According to DFT (r2SCAN), HfGe2 (Fddd) has an electrical resistivity due to phonon scattering at 300 K in the direction of highest conductivity, calculated with r²SCAN of 13.04 uOhm cm, a resistivity ratio of the least conductive to the most conductive direction at the r2SCAN level of 1.19, an electrical resistivity due to phonon scattering at 77 K, calculated with Ziman's formula and the r2SCAN functional of 2.33 uOhm cm, a phonon-limited (1/ρ)(dρ/dT) at T = 300 K from r2SCAN of 0.358 % per K, a Drude scattering time τ at 300 K of 9.6 fs and a Drude plasma frequency calculated with r2SCAN of 5.98 eV.
At the DD-r²SCANH with spin-orbit coupling level, Ga2O13Ti6 (C2/m, No. 12) shows a calculated electronic band gap of 3.14 eV.
According to G₀W₀@r²SCAN, Bi3S4Cl (P21/m) (start: r²SCAN) has a smallest direct quasiparticle gap from G0W0 on top of r2SCAN of 2.27 eV and a difference between the direct and fundamental band gaps (G0W0 from r2SCAN) of 0.00 eV.
At the r²SCAN+rVV10 level, AgInS2 (silver indium disulfide) (Pna2_1, No. 33) shows a cell volume per atom of 24.3 Å³/atom. As measured, it has a volume of 24.22 Å³/atom (diffraction).
According to r²SCAN, at 0 K, by one route, cubic strontium titanium trioxide (Pm-3m, No. 221) has a spontaneous polarization Ps of 0 μC/cm2.
According to DFT (r2SCAN), LuScTe2 (P-3m1, No. 164) has a magnetization M of 0.00 μ_B/atom.
At the DFT (r2SCAN) level, a (001) slab of NTaW3 (P4/nmm, No. 129) shows a workfunction of 2.73 eV.
According to r²SCANh, brannerite-type zinc metavanadate has an E_f of -2.34 eV atom⁻¹.